## YFe2GeP (I4mm)
r²SCAN results
cell volume per atom: 15.6 Å³/atom

## TiWB (Cmcm)
r²SCAN results
cell volume per atom: 12.3 Å³/atom

## Ti4Ru5Ga (P4/mmm)
r²SCAN results
cell volume per atom: 14.2 Å³/atom

## Sc4BBr2Cl3 (C2/m)
r²SCAN results
cell volume per atom: 21.8 Å³/atom

## K2AgZnBr5 (Cmc2_1)
r²SCAN+rVV10 results
cell volume per atom: 29.0 Å³/atom

## potassium pentasulfide (P2_12_12_1)
r²SCAN+rVV10 results
cell volume per atom: 25.4 Å³/atom
experimental value: volume = 26.66 Å³/atom (diffraction)

## LiAg2CuBr4 (Pmn2_1)
r²SCAN+rVV10 results
cell volume per atom: 26.1 Å³/atom

## TlHgNbBr6 (P-31c)
r²SCAN+rVV10 results
cell volume per atom: 35.0 Å³/atom

## GdNi4RhH7 (F-43m)
r²SCAN results
cell volume per atom: 7.9 Å³/atom

## LiOsO2F2 (P2_1/c)
r²SCAN results
cell volume per atom: 10.7 Å³/atom

## CoNb2Se4S2 (C2/m)
r²SCAN+rVV10 results
cell volume per atom: 20.7 Å³/atom

## UCoSi2 (Cmcm)
r²SCAN results
cell volume per atom: 16.1 Å³/atom